1. ZrNbTi2O8 (C222): SevenNet-l3i5 (machine-learned potential) (remark: without LO-TO splitting) highest zone-center phonon frequency 740 cm-1
2. ordered W0.25Mo0.75S2 (P-6m2): PBE+D3(BJ) calculated band gap 0.76 eV
3. ordered Ta0.5Nb0.5P (Imm2), Imm2 ordered phase, 17% dissimilar pairs: SevenNet-0 (machine-learned potential) volume 16.1 Å³/atom
4. TaTi2Co6 (C222): MACE-MPA-0 (machine-learned potential) formation energy -0.18 eV/atom
5. SrSnO3 (Imma): r2SCAN meta-GGA (remark: doubtful: it includes the strain energy of another functional's geometry) energy relative to the Pnma structure 3.25 meV/atom
6. Cs2NiF6 (Fm-3m): LDA+U calculated smallest direct gap 2.287 eV
7. Al4P2AsSb (Cm), +3% uniaxial strain along [010], other dimensions held: DFT (PBE) hole mass (harmonic mean over directions) 0.240 m_e, energy relative to the unstrained cell 7.926 meV/atom, uniaxial stress, positive in tension 3.534 GPa
8. TiO2 (Fd-3m): DFT (PBEsol) volume 24.1 Å³/atom; vs lab value: TiO2 (P42/mnm): volume 10.39 Å³/atom (300 K, diffraction)
9. Mn3Ru3AsP2 (P-6): DFT (PBEsol) formation energy -0.41 eV/atom
10. La2ScAlO6 (P4/mmm): r2SCAN meta-GGA mean electron effective mass 0.59 m_e
11. ordered Hf0.5Zr0.5 (P-6m2), biaxially strained by +1% in the (0001) plane: DFT (PBEsol) volume 22.3 Å³/atom
12. ordered ZnS0.625Se0.375 (P3m1), -2% strain applied along the [1-100] axis: DFT (PBEsol) mean electron effective mass 0.14 m_e